DFT results

When Cs6OTe2 (P-3m1) is calculated with GGA-PBEsol, the static dielectric constant κ is 11.9. We ran r2SCAN+D3(BJ)-ATM on tetragonal K<sub>5</sub>RbOTe<sub>2</sub> (I4mm) and found that its static dielectric constant κ is 8.4. We ran r2SCAN meta-GGA on hexagonal Na<sub>3</sub>Ba<sub>3</sub>P<sub>2</sub>Sb (P-62m) (remark: doubtful) and found that its static dielectric constant κ is 19.8. We ran r2SCAN+D3(BJ)-ATM on MgHgZnS3 (Imm2) and found that its static dielectric constant κ is 11.5. We ran GGA-PBEsol on Sb2ScAlO6 (R3m) (+2.25% shear strain between [1-100] and [0001]) and found that its static dielectric constant κ is 15.4. We ran r2SCAN meta-GGA on α-Si<sub>3</sub>N<sub>4</sub> ((11-20)-plane biaxial strain: +4.5%) and found that its static dielectric constant κ is 8.1. Experimentally, unstrained Si3N4 (α, P31c) has a static permittivity of 7.68 (CVD, at 35 GHz, density 3.15 g/cm3). When tetragonal Cs<sub>2</sub>TlVSe<sub>4</sub> (I-42m) (at a pressure of 0.5 GPa) is calculated with r2SCAN meta-GGA, the static dielectric constant κ is 11.1. We ran r2SCAN meta-GGA on orthorhombic CdTa<sub>2</sub>O<sub>6</sub> (Imm2) (in the ZnTa<sub>2</sub>O<sub>6</sub> lattice) and found that its static dielectric constant κ is 54.7. We ran r2SCAN meta-GGA on monoclinic CaOF (C2/m) and found that its static dielectric constant κ is 7.7. We ran GGA-PBEsol on CsGaAsH (P3m1) (remark: doubtful) and found that its static dielectric constant κ is 13.1. When KYRuH6 (F-43m) is calculated with GGA-PBEsol, the static dielectric constant κ is 16.9. When monoclinic Cs<sub>2</sub>TiCl<sub>4</sub>Br<sub>2</sub> (C2/m) (in the Cs<sub>2</sub>HfCl<sub>4</sub>Br<sub>2</sub> lattice) is calculated with r2SCAN meta-GGA, the static dielectric constant κ is 8.4. We ran N12 on C (Fd-3m) and found that its static dielectric constant κ is 6.5. Experimentally, it has a static permittivity of 5.5 (diamond, 298 K). We ran r2SCAN meta-GGA on SrPbF6 (R-3) (+4.5% shear strain between [1-100] and [11-20]) (remark: doubtful: the cells may differ in a second way, such as a distortion that only some of them made, so their differences needn't come from the stated change) and found that its static dielectric constant κ is 4.9. When monoclinic CsScS<sub>2</sub> (C2/c) is calculated with GGA-PBEsol, the static dielectric constant κ is 7.9. We ran r2SCAN meta-GGA on monoclinic InOF (P2<sub>1</sub>/c) and found that its static dielectric constant κ is 16.2. We ran r2SCAN meta-GGA on LiAgGa2S4 (I-42m) and found that its static dielectric constant κ is 8.2. We ran r2SCAN+D4 on Na3TeF (Pm-3m) and found that its static dielectric constant κ is 9.1. We ran r2SCAN meta-GGA on rhombohedral Sc<sub>3</sub>GaAlN<sub>5</sub> (R3m) (+3% strain along the [0001] axis, no transverse cell relaxation) and found that its static dielectric constant κ is 11.9. We ran r2SCAN+D3(BJ)-ATM on RbCsAu4P2 (I-4m2) (remark: doubtful) and found that its static dielectric constant κ is 13.5. When trigonal Rb<sub>2</sub>LiIrBr<sub>6</sub> (P-3m1) ((11-20) in-plane biaxial strain of +2.4%, no out-of-plane cell relaxation) is calculated with GGA-PBEsol, the static dielectric constant κ is 8.7. We ran GGA-PBEsol on monoclinic Rb<sub>2</sub>PbCd<sub>2</sub>S<sub>4</sub> (C2/m) and found that its static dielectric constant κ is 23.0. We ran r2SCAN meta-GGA on Bi2ScAlO6 (R3) (+1.5% biaxial strain in the (0001) plane) (remark: doubtful: two programs disagree under PBEsol) and found that its static dielectric constant κ is 37.5. When monoclinic Sr<sub>2</sub>TaNbF<sub>14</sub> (Pm) ((001)-plane biaxial strain: -1.5%) is calculated with GGA-PBEsol, the static dielectric constant κ is 9.3. When monoclinic CdZn<sub>2</sub>Te<sub>3</sub> (Cc) ((001)-plane biaxial strain: +1.5%) is calculated with r2SCAN meta-GGA, the static dielectric constant κ is 11.0. We ran r2SCAN meta-GGA on tetragonal AgPbSeF (P4/nmm) ((001)-plane biaxial strain: -0.5%) and found that its static dielectric constant κ is 99.0. When enargite-type Cu<sub>3</sub>PS<sub>4</sub> ((001)-plane biaxial strain: +1.6%) is calculated with GGA-PBEsol (remark: doubtful), the static dielectric constant κ is 11.7. We ran GGA-PBEsol on rhombohedral Li<sub>2</sub>TlBiBr<sub>6</sub> (R-3) and found that its static dielectric constant κ is 13.2. When triclinic Ba<sub>4</sub>Y<sub>3</sub>BiO<sub>10</sub> (P1) is calculated with GGA-PBEsol, the static dielectric constant κ is 14.0. When wurtzite-kesterite Cu<sub>2</sub>ZnSiS<sub>4</sub> ((001)-plane biaxial strain: -0.75%) is calculated with r2SCAN meta-GGA, the static dielectric constant κ is 8.7. When rhombohedral SrHfO<sub>3</sub> (R-3) is calculated with GGA-PBEsol, the static dielectric constant κ is 13.2. Experiment gives SrHfO3 (orthorhombic perovskite, Pnma) a static permittivity of 26.2 (300 K, parallel-plate capacitance). When tetragonal Na<sub>2</sub>BeGeSe<sub>4</sub> (I-4) is calculated with GGA-PBEsol, the static dielectric constant κ is 10.8.